DFT results

wolframite-type InVO4 (P2/c), -0.75% biaxial strain in the (100) plane | PBEsol (remark: without LO-TO splitting) | highest-frequency Γ mode without LO–TO splitting: 809 cm-1 [experimental value: unstrained InVO4 (Cmcm): highest zone-centre phonon = 918 cm⁻¹ (Raman)]
Ba3PbTa2O9 (P-3m1) | MN15 | atomic volume: 16 A^3/atom
Sr3PbS4 (Pm-3m) | PBEsol | ρ: 4.704 g/cc | mean nearest-neighbor separation: 2.978 Å | a-axis length: 5.955 Å | average bond length from Pb to its 6 closest atoms: 2.978 Å | average bond length from Sr to its 6 closest atoms: 2.978 Å
ZrRhPdAu (Pmmm), -0.8% uniaxial strain along [010] | r2SCAN | longest Zr bond length in the first coordination shell: 2.911 Å | mean ε_trans: 0.288 %